{"formula": "orthorhombic MoCo2", "sg": "Immm", "xc": "PET-OMat-S (machine-learned potential)", "bulk modulus [GPa]": 220}
{"formula": "rhombohedral SrPbSn2O6", "sg": "R3", "case": "ε_[0001] = -1.6%, uniaxial", "xc": "PBEsol", "lowest optical phonon at the zone centre (negative if imaginary) [cm⁻¹]": 90.68, "mean electronic relative permittivity": 4.828, "long-wavelength refractive index (mean over directions)": 2.197, "birefringence (extraordinary less ordinary index)": -0.013}
{"formula": "rhombohedral CdSc2O", "sg": "R3m", "case": "in the unit cell of MgSc2O", "xc": "r2SCAN", "density of states within about 0.2 eV of the Fermi level [states/eV per atom]": 0.656, "mean Fermi velocity [10⁵ m/s]": 2.935, "Drude plasma energy (mean over directions) [eV]": 3.303, "Drude plasma energy (in the basal plane) [eV]": 3.881, "Drude plasma energy (along c) [eV]": 1.613, "resistivity times mean free path, ρλ (mean over directions) [10⁻¹⁶ Ω m²]": 17.39}
{"formula": "cubic MgZrNi2", "sg": "Fm-3m", "xc": "EAM (force field)", "lowest optical phonon at the zone centre (negative if imaginary) [cm⁻¹]": 169.3}
{"formula": "rhombohedral Hf3S2SeTe3", "sg": "R3", "case": "(0001)-plane biaxial strain: -2%", "xc": "r2SCAN+D3(BJ)", "lattice constant a [Å]": 6.482, "lattice constant c [Å]": 19.50, "density [g/cm³]": 7.452, "mean distance to the nearest neighbour [Å]": 2.650, "shortest distance from Hf to its first shell of neighbours [Å]": 2.524, "longest distance from Hf to its first shell of neighbours [Å]": 2.877}
{"formula": "hexagonal ZrO", "sg": "P-62m", "xc": "optPBE-vdW", "density of states within about 0.2 eV of the Fermi level [states/eV per atom]": 0.043}
{"formula": "rhombohedral MgGa2HfO6", "sg": "R3", "xc": "RS-DDH", "calculated band gap [eV]": 6.20}
{"formula": "rhombohedral InGa2AlO6", "sg": "R-3", "case": "at p = 10 GPa", "xc": "PET-OMat-S+D3(BJ) (machine-learned potential)", "mean lattice thermal conductivity at 300 K [W/(m K)]": 7.468, "lattice thermal conductivity across the c axis at 300 K [W/(m K)]": 7.215, "lattice thermal conductivity along the c axis at 300 K [W/(m K)]": 7.974, "mean lattice thermal conductivity at 300 K with a single isotope of each element [W/(m K)]": 7.488}
{"formula": "rhombohedral MgPb4S5", "sg": "R3m", "xc": "r2SCAN+rVV10", "mean electron mass [electron masses]": 0.93}
{"formula": "orthorhombic ditantalum pentoxide", "sg": "Cmmm", "measured": "Ta2O5 (Pmmm): volume 12.73 Å³/atom (diffraction)", "xc": "SCAN+rVV10", "volume [Å³ per atom]": 13.7}
{"formula": "orthorhombic strontium metaborate", "sg": "Cccm", "xc": "HSE06", "energy of formation [eV per atom]": -2.74}
{"formula": "Ga3B2P5", "sg": "R3m", "xc": "AK13", "calculated band gap [eV]": 1.16}
{"formula": "monoclinic Cd2HgZnSe4", "sg": "Cm", "case": "(001)-plane biaxial strain: -1.6%", "xc": "LDA", "energy relative to the unstrained cell [meV/atom]": 2.958, "mean in-plane stress, positive in tension [GPa]": -1.128}
{"formula": "Mg6AuGa", "sg": "I4/mmm", "xc": "r2SCAN", "volume [Å³ per atom]": 20.0}
{"formula": "Mg3CaO4", "sg": "Cmmm", "xc": "B3LYP", "calculated smallest direct gap [eV]": 6.272}
{"formula": "tetragonal NaBeAs", "sg": "P4/nmm", "xc": "r2SCAN", "mean lattice thermal conductivity at 300 K [W/(m K)]": 8.683, "lattice thermal conductivity across the c axis at 300 K [W/(m K)]": 11.24, "mean lattice thermal conductivity at 300 K with a single isotope of each element [W/(m K)]": 8.683}
{"formula": "rhombohedral Sc2In2Y3N7", "sg": "R3m", "xc": "LDA", "calculated band gap [eV]": 0.80}
{"formula": "In2Ga4NP4As", "sg": "P1", "case": "+1% biaxial strain in the (100) plane", "xc": "PET-OMAD-S+D3(BJ) (machine-learned potential)", "remark": "without LO-TO splitting", "top optical phonon [cm⁻¹]": 535}
{"formula": "rhombohedral TiNiSi4", "sg": "R-3m", "xc": "PET-OMat-S (machine-learned potential)", "lowest optical phonon at the zone centre (negative if imaginary) [cm⁻¹]": 158.6}
{"formula": "cubic MgPtNiAl", "sg": "F-43m", "xc": "HSE06", "remark": "without LO-TO splitting", "top optical phonon [cm⁻¹]": 335}
{"formula": "IrCuZnAl", "sg": "I-4m2", "xc": "PET-OMAD-S (machine-learned potential)", "shear modulus (Hill average) [GPa]": 70.89, "Young's modulus (Hill average) [GPa]": 186.7, "elastic constant C11 [GPa]": 267.2, "elastic constant C12 [GPa]": 90.53, "elastic constant C13 [GPa]": 146.8, "elastic constant C33 [GPa]": 230.6}
{"formula": "γ′-GaSe", "sg": "R-3m", "measured": "GaSe (phase not stated): density 5.03 g/cm³ (298 K)", "xc": "r2SCAN+D3(BJ)", "density [g/cm³]": 5.018, "mean distance to the nearest neighbour [Å]": 2.441, "lattice constant a [Å]": 3.765, "lattice constant c [Å]": 24.05, "mean distance from the Se site to its 3 nearest neighbours [Å]": 2.458}
{"formula": "ThCr2Si2-type LaCo2P2", "sg": "I4/mmm", "case": "at p = 4 GPa", "xc": "MACE-MPA-0 (machine-learned potential)", "lowest optical phonon at the zone centre (negative if imaginary) [cm⁻¹]": 115.0}
{"formula": "tetragonal Li2HgBr4", "sg": "P-42m", "xc": "r2SCAN+D3(BJ)-ATM", "lowest optical phonon at the zone centre (negative if imaginary) [cm⁻¹]": 34.31, "mean electronic relative permittivity": 3.422, "long-wavelength refractive index (mean over directions)": 1.850, "birefringence (extraordinary less ordinary index)": 0.006}